Ta3Ir4Al in P4/mmm by r2SCAN => net magnetic moment μ 0.00 μB/atom
AgPtPS2 in Cmc21 by HSE06 => net magnetic moment μ 0.00 μB/atom
ZrNi4Ag in F-43m by r2SCAN (remark: the magnetic order is undecided) => net magnetic moment μ 0.00 μB/atom
AgNb2S4 in P3m1 by r2SCAN+rVV10 => net magnetic moment μ 0.00 μB/atom
Sn3Ge in P-4m2 by r2SCAN+rVV10 => net magnetic moment μ 0.00 μB/atom
Ca16LaMo15O48 in P1 by r2SCAN+U => net magnetic moment μ 0.06 μB/atom
sylvanite (AgAuTe4) by r2SCAN+rVV10 => net magnetic moment μ 0.00 μB/atom
RbEuAsSe3 in P21/c by r2SCAN+rVV10 (remark: the magnetic order is undecided) => net magnetic moment μ 1.17 μB/atom
BiPd2Te2 in P63/mmc by r2SCAN+rVV10 => net magnetic moment μ 0.00 μB/atom
K2NaAlP2 in Ibam by r2SCAN+rVV10 => net magnetic moment μ 0.00 μB/atom
Sc4Sn3 in I-43d by PBEsol => net magnetic moment μ 0.00 μB/atom
Ta2Cu in I4/mcm by r2SCAN => net magnetic moment μ 0.00 μB/atom
Sr4Ca11VO16 in I4/mmm by r2SCAN0 (remark: the magnetic order is undecided) => net magnetic moment μ 0.09 μB/atom
TiMnB3 in Cmcm by r2SCAN => net magnetic moment μ 0.00 μB/atom
delta-Sb2Te by vdW-DF3-opt2 => net magnetic moment μ 0.00 μB/atom
FeTa2S6 in P-31m by r2SCAN+rVV10 (remark: the magnetic order is undecided) => net magnetic moment μ 0.00 μB/atom
Ta2Be3 in Cmcm by r2SCAN => net magnetic moment μ 0.00 μB/atom
Pd13Hg3 in I4/mmm by r2SCAN => net magnetic moment μ 0.00 μB/atom
Cs2CeO3 in Cmc21 by HSE06+D3 => net magnetic moment μ 0.00 μB/atom
SrBiO3 in P21/c by r2SCAN+rVV10 => net magnetic moment μ 0.00 μB/atom
BaCaIn4Se8 in Fddd by HSE06 => net magnetic moment μ 0.00 μB/atom
WRh3 in P63/mmc by r2SCAN => net magnetic moment μ 0.00 μB/atom
ScPtSi2 in Pnma by r2SCAN => net magnetic moment μ 0.00 μB/atom
Ta3AlC in Cmcm by r2SCAN => net magnetic moment μ 0.00 μB/atom
Ga5P3Te3 in Cc by HSE06 => net magnetic moment μ 0.00 μB/atom
Cu2Te3 in C2/m by optB86b-vdW => net magnetic moment μ 0.00 μB/atom
Ni5InAl4 in P4/mmm by r2SCAN => net magnetic moment μ 0.00 μB/atom
LaCu3O4 in Pm-3n by r2SCAN => net magnetic moment μ 0.00 μB/atom
Sc5Sb3 in P63/mcm by r2SCAN+rVV10 (remark: the magnetic order is undecided) => net magnetic moment μ 0.16 μB/atom
NaCrTe2 in P-3m1 by r2SCAN (remark: the magnetic order is undecided) => net magnetic moment μ 0.00 μB/atom [experimental value: saturation moment per atom = 0.65 μB (single crystal, in a saturating field, 2 K, SQUID magnetometry)]
Hf3C2O in C2/m by PBEsol => net magnetic moment μ 0.00 μB/atom
Bi2Mg2Te5 in P-3m1 by vdW-DF-cx => net magnetic moment μ 0.00 μB/atom